Simulation summary

formula, symmetry, case, method, remark, result, experiment
orthorhombic Sc5Co2In4, "Pbam, #55", -, r2SCAN+rVV10, -, modulus of rigidity (G) 54 GPa; Young's modulus 135 GPa, -
monoclinic hafnium oxide, -, -, HSE06, -, computed minimum direct band gap 5.79 eV; density 10.08 g/cc; energy relative to the most stable decomposition products -378 meV atom⁻¹, "smallest direct gap 5.61 eV (monoclinic, powder, 300 K, diffuse reflectance), density 10.108 g/cm³ (monoclinic, baddeleyite type, 298 K, X-ray density)"
monoclinic BiInO4, "P2/c, #13", -, G0W0@r2SCAN, -, computed difference between the direct and fundamental G0W0 band gaps without excitonic effects 0.00 eV, -
orthorhombic CeMgSn(101) surface, "Pnma, #62", -, PBEsol, -, surface energy σ 1.0 J/m2, -
CaAg8Zn4, I4/mmm, -, r2SCAN, -, density 8.54 g/cc; energy relative to the most stable decomposition products -9 meV atom⁻¹; atomization energy per atom 2.52 eV/atom; DOS at the Fermi level 0.33 per eV per atom, -
Ca2V2O7, P-1, interstitial N, r2SCAN, -, N binding energy (one added atom) -3.32 eV; volume change on inserting one N atom 5.4 Å3; Δμ_tot of the cell upon incorporation of a single N atom 1 μB, -
hexagonal NaBC, "P63/mmc, #194", -, r2SCAN+rVV10, -, ΔH_f -0.1 eV/atom, -
rhombohedral YCoSc6Br12, "R-3, #148", -, r2SCAN+rVV10, -, net magnetic moment μ 0.0 Bohr magnetons per atom, -
wurtzite beryllium oxide, "P63mc, #186", -, r2SCAN+rVV10, -, ΔH_f -3.0 eV/atom, "formation enthalpy -609.4 kJ/mol, or -3.158 eV/atom (298 K)"
triclinic Ga16Ge8OS7, "P1, #1", no spin, r2SCANh, -, density 4.66 g/cc, -
LaBiO3, R3c, -, G0W0 with spin-orbit coupling, -, computed band gap 4.3 eV, -
magnesium oxide (MgO), -, (100) surface, r2SCAN+rVV10, -, ionization potential (IP) 5.5 eV, "ionisation energy 6.7 eV (rock-salt, (100) face)"
rhombohedral Y4Ag3Ga, "R-3m, #166", -, r2SCAN, -, net magnetic moment μ 0.0 Bohr magnetons per atom, -
hexagonal TiMn6Ge6(0001) surface, "P6/mmm, #191", sites: 1, "RPA, on RPBE's structures", -, RPA adsorption energy of N 0.38 eV; RPA adsorption energy of O -0.05 eV; ΔΔE_ads(N − O) at the RPA level 0.43 eV, -
rhombohedral Sn5Se6, "R-3m, #166", -, r2SCAN+rVV10, -, net magnetic moment μ 0.0 Bohr magnetons per atom, -
rhombohedral Ta8Al, "R-3, #148", -, r2SCAN, -, mean surface energy of the equilibrium morphology 2.55 J/m2; flatness of the Wulff construction 1; elongation of the equilibrium morphology 1.01; Wulff crystal sphericity 0.96; formation energy E_f of 5 nm NPs 0.322 eV/atom, -
Fe5Ni6Ge, Immm, -, r2SCAN, -, density 8.62 g/cc; energy relative to the most stable decomposition products 21 meV atom⁻¹; atomization energy per atom 4.70 eV/atom; DOS at the Fermi level 0.52 per eV per atom, -
rhombohedral MgCrTi(PO4)3(11-20) surface, "R3c, #161", -, r2SCAN+U, perhaps lowered by a distortion, surface energy σ 1.2 J/m2, -
rhombohedral Bi2SnS4, "R-3m, #166", -, HSE06+D3, -, computed band gap 0.9 eV, Bi2SnS4 (hexagonal): band gap 0.54 eV
triclinic Ca16Mg7CrBi16, "P1, #1", -, r2SCAN+rVV10, -, average volume per atom 31 Å^3/atom, -
orthorhombic Y3Pd2In3(170) surface, "Cmcm, #63", -, r2SCAN, -, surface energy σ 1.0 J/m2, -
orthorhombic CaCoPt2Si2, "Cmmm, #65", -, r2SCAN, -, density 9.71 g/cc; energy relative to the most stable decomposition products 53 meV atom⁻¹; atomization energy per atom 5.41 eV/atom; DOS at the Fermi level 0.35 per eV per atom, -
Ni2ZnB, C2/m, -, r2SCAN+rVV10, -, average volume per atom 10 Å^3/atom, -
orthorhombic Ba2Pd3(041) surface, "Cmce, #64", -, r2SCAN, -, surface energy σ 0.8 J/m2, -
rhombohedral CsScSe2, "R-3m, #166", -, r2SCAN+rVV10, -, computed band gap 1.6 eV, -
pyrite-type gold diantimonide(100) surface, -, -, RPBE, -, energy of hydrogen adsorption with the revised Perdew–Burke–Ernzerhof (RPBE) functional 0.43 eV; energy of oxygen adsorption with the revised Perdew–Burke–Ernzerhof (RPBE) functional 1.15 eV; hydrogen adsorption energy minus oxygen adsorption energy calculated with the RPBE functional -0.72 eV, -
orthorhombic ZrMoGe(210) surface, "Pnma, #62", -, the study of adsorption in HSE06+D4 (starting from r2SCAN's structures), -, E_ads of CO (HSE06+D4) -2.51 eV, -
trigonal dizirconium carbide (Zr2C), "P-3m1, #164", -, r2SCAN, -, density 6.18 g/cc; energy relative to the most stable decomposition products 45 meV atom⁻¹; atomization energy per atom 7.03 eV/atom; DOS at the Fermi level 0.50 per eV per atom, -
τ-boride Ti3Co20B6, -, compare: mixture, RPBE, -, volume V from the Hammer–Hansen–Nørskov functional (RPBE) 10.19 Å^3/atom; formation energy computed using the RPBE functional -0.317 eV/atom; largest magnetic moment on any atom in GGA-RPBE 1.18 μB, -
Ti4SiN2, P63/mmc, -, r2SCAN, -, density 4.78 g/cc; energy relative to the most stable decomposition products 106 meV atom⁻¹; atomization energy per atom 6.09 eV/atom; DOS at the Fermi level 0.54 per eV per atom, -
Ga7AlAs8, F-43m, -, r2SCAN+rVV10, -, density 5.13 g/cc; energy relative to the most stable decomposition products 2 meV atom⁻¹; atomization energy per atom 3.55 eV/atom, -
open-framework silicon (Si24), -, -, r2SCAN, -, average volume per atom 22 Å^3/atom, Si (Fd-3m): volume 20.02 Å³/atom (diffraction)